First-principles data

compound, symmetry, case, functional, workfunction [eV], expt.
(11-20) FeNi surface, #187, 6.3 Å film, GGA-PBE, 4.25, -
(10-10) ScHf5 surface, #189, 14.3 Å film, GGA-PBE, 2.74, -
(11-20) 2H-LiNbS2 surface, -, 5.0 Å film, GGA-PBE, 4.32, -
SrBi3, -, "film, in (111) orientation,, about 12 Å thick, with P for the outermost Bi", PW91, 3.76, -
L12 ScAl3, Pm-3m, "(111) surface, 11.8 Å film", r²SCAN, 4.36, -
ordered Ta0.5Nb0.5, -, "film, in (010) orientation,, about 14 Å thick ({110} on the underlying cubic axes)", GGA-PBE, 4.76, -
MnP, -, "film, in (001) orientation,, about 9 Å thick, with Te for the outermost P", GGA-PBEsol, 4.35, -
graphite (C), #194, "2D slab, 2 layers", HSE, 4.32, "C (graphene, P63/mmc): work function = 4.5 eV (monolayer, UPS)"
(010) PtNiGeSi surface, #11, 3.6 Å film, GGA-PBEsol, 4.58, -
4Ha-NbSe2, -, "2D slab, 2 layers", DFT-LDA, 5.92, NbSe2 (P63/mmc): work function = 5.9 eV
(001) WAl12 surface, #204, 7.5 Å film, GGA-PBEsol, 4.11, -
Mo2CSi, Pmn21, "(100) surface, 4.5 Å film", GGA-PBEsol, 4.26, -
(100) RhTe2 surface, #58, 13.5 Å film, GGA-PBEsol, 4.73, -
(101) CuAl2-type Fe2B surface, -, 8.0 Å film, GGA-PBEsol, 4.42, Fe2B (I4/mcm): work function = 3.3 eV
(0001) omega-Ti surface, -, 6.5 Å film, GGA-PBE, 3.36, Ti (P63/mmc): work function = 4.45 eV ((0001) face)
Hf2Ti2NbN5, Imm2, "(010) surface, 8.8 Å film", GGA-PBEsol, 2.68, -